When Ir3CeB2 (#191) is calculated with r²SCAN, the V/N is 13.6 Å^3/atom. In experiments on Ir3CeB2 (P6/mmm), the volume is 13.48 Å³/atom (diffraction).
We ran r²SCAN on Cu3LiSeS (#11) and found that its V/N is 19.5 Å^3/atom.
We ran r2SCAN+rVV10 on YOCl (yttrium oxychloride) (#166) and found that its V/N is 19.2 Å^3/atom. Experiment gives YOCl (P4/nmm) a volume of 16.75 Å³/atom (diffraction).
We ran r2SCAN+U on CrF3 (chromium(III) fluoride) (#148) and found that its V/N is 13.1 Å^3/atom.